Simulation summary

compound & symmetry & method & remark & cell volume per atom [Å3/atom] & expt. \\
\hline
Fe & Fm-3m & DFT (PBEsol) & doubtful & 9.9 & volume 11.58 Å³/atom (diffraction) \\
orthorhombic scandium tin oxide Sc$_2$SnO$_5$ & Cmcm, no. 63 & DFT (PBEsol) & - & 13.3 & - \\
rhombohedral indium aluminum oxide InAlO$_3$ & R32, no. 155 & DFT-LDA & - & 10.4 & - \\
α-tin(II) selenide & - & r²SCAN+rVV10 & - & 27.4 & SnSe (Fm-3m): volume 27.27 Å³/atom (diffraction) \\
tetragonal yttrium aluminum nitride YAl$_3$N$_4$ & I4/mmm, no. 139 & MACE-MPA-0+D3(BJ) (machine-learned potential) & - & 10.2 & - \\
rhombohedral SrSbSe$_3$ & R$\bar{3}$, no. 148 & PBE+D3(BJ) & - & 31.5 & - \\
CsKZnS2O6 & R3m & DFT (PBE) & - & 16.7 & - \\
rosiaite (lead metaantimonate) & - & DFT (PBE) & - & 15.3 & volume 14.54 Å³/atom (diffraction) \\
orthorhombic zirconium nickel zinc germanide Zr$_2$NiZnGe$_2$ & Immm, no. 71 & SevenNet-l3i5 (machine-learned potential) & - & 16.7 & - \\
monoclinic Hf$_2$Ti$_2$AuZn intermetallic & Cm, no. 8 & PW91 & - & 18.5 & - \\
monoclinic hafnium titanium nitride HfTi$_2$N$_3$ & C2/c, no. 15 & PET-OMat-S (machine-learned potential) & - & 10.4 & - \\
orthorhombic tantalum niobium phosphide TaNb$_5$P$_6$ & Imm2, no. 44 & DFT (PBE) & - & 16.0 & - \\